First-principles data

CaF2-type platinum dialuminide, shear strain of +3.38% between the [001] and [110] directions by MEAM (force field) -> strain energy per atom 6.073 meV/atom, shear component of the stress tensor 3.259 GPa
Cu3PS4 in P-43m, on the lattice of Cu3PSe4 by HSE06 (remark: without LO-TO splitting) -> highest Γ-point phonon frequency 436 cm^-1 [experiment: unstrained Cu3PS4 (Pmn21): highest zone-centre phonon = 539 cm⁻¹ (298 K, A' mode, IR and Raman)]
rhombohedral Zr2InAs in #160 by AM05 -> heat of formation -0.7 eV per atom
tetragonal Li2PbGeS4 in #121 by GW (G0W0 from r²SCAN) (remark: doubtful: the result may have an error that comes from the set-up or the analysis) -> calculated band gap Eg 3.1 eV [experiment: band gap = 2.41 eV]
tetragonal LaNiRuGe2 in #119 by MACE-MPA-0 (machine-learned potential) -> B0 88 GPa
TiSb2Rh9 in P-3m1 by GGA-PBEsol -> B0 242 GPa
Zr2CrFe3 in R-3m by GGA-PBEsol (remark: not the ground state) -> cell volume per atom 14 Å³ per atom
monoclinic zinc molybdate, +3% axial strain in the [001] direction by MACE-MPA-0 (machine-learned potential) -> lowest zone-centre optic mode frequency (negative when imaginary) 72.94 cm^-1
orthorhombic NbZr3C2N2 in #65 by GGA-PBEsol -> lowest zone-centre optic mode frequency (negative when imaginary) 133.4 cm^-1, electron-phonon coupling constant λ 0.584, average distance an electron travels between collisions at 300 K 5.750 nm
tetragonal MgZn2SbS4 in #121 by r²SCAN+SOC (remark: doubtful: it includes the strain energy of another functional's geometry) -> heat of formation -0.7 eV per atom
WMoIrAl in Pmmm by GGA-PBEsol (remark: doubtful) -> mean magnitude of the group velocity on the Fermi surface 3.774 10⁵ m/s
orthorhombic Cd4BeTe5 in #44 by GGA-PBEsol -> mh* (harmonic average over directions) 0.201 m0, G_Hill 16.88 GPa, E_VRH 44.86 GPa, νH 0.329, longitudinal wave velocity of the polycrystalline aggregate 3.375 km s⁻¹
orthorhombic Al3PAsSb in #44 by MS0 -> heat of formation -0.5 eV per atom
tetragonal KCoO2 in #129, -1% biaxial strain parallel to (001) by HSE06 (remark: not the ground state) -> largest atomic spin magnetic moment 2.930 Bohr magnetons, strain energy per atom 1.723 meV/atom, average in-plane stress (tensile positive) -1.932 GPa
NiAs-type SnCu in P63/mmc by PET-OMat-S (machine-learned potential) -> cell volume per atom 19 Å³ per atom [experiment: volume = 19.33 Å³/atom (diffraction)]
K2ScSbTe3S in Pm by GGA-PBEsol -> mh* (harmonic average over directions) 1.038 m0, G_Hill 19.14 GPa, E_VRH 47.96 GPa, highest Γ-point phonon frequency of the simulation cell 241.7 cm^-1, mixing enthalpy with respect to P2/m K2ScSbTe4 and P2/m K2ScSbS4 25.23 meV/atom, νH 0.253
orthorhombic Nb2Ni2SiGe in #74 by MACE-MPA-0 (machine-learned potential) -> G_Hill 82.58 GPa, E_VRH 216.9 GPa, highest Γ-point phonon frequency of the simulation cell 389.4 cm^-1, mixing enthalpy with respect to P4/nmm NbNiSi and P4/nmm NbNiGe 2.920 meV/atom, νH 0.314, longitudinal wave velocity of the polycrystalline aggregate 6.209 km s⁻¹
InSb-IV in Cmcm, +2.4% uniaxial strain along [100] by GGA-PBEsol -> density of states within about 0.4 eV of the Fermi energy 0.394 states/eV per atom, strain energy per atom 6.121 meV/atom, uniaxial stress σ (positive in tension) 2.991 GPa
rhombohedral BeZn4S4Te in #160 by MACE-MPA-0 (machine-learned potential) -> heat of formation -0.7 eV per atom
pyrite platinum pernitride, -0.75% axial strain in the [001] direction by GGA-PBEsol -> lowest zone-centre optic mode frequency (negative when imaginary) 180.5 cm^-1, ε∞ (isotropic average) 17.99, n_avg (long-wavelength limit, mean over directions) 4.241
HfRuIrAl in F-43m by PET-OMAD-S (machine-learned potential) -> lowest zone-centre optic mode frequency (negative when imaginary) 172.1 cm^-1
Ni4N in Pm-3m by r²SCAN+SOC -> density of states within about 0.2 eV of the Fermi energy 1.411 states/eV per atom, largest atomic spin magnetic moment 0.804 Bohr magnetons, largest magnitude of the atomic orbital moment μL 0.095 Bohr magnetons
rhombohedral MnCo2Sn4 in #166 by HSE06 -> B0 130 GPa
BeCd3S2Se2 in R3m, -0.5% biaxial strain in the (10-10) plane by GW (G0W0 from r²SCAN) -> calculated min. direct gap 1.957 eV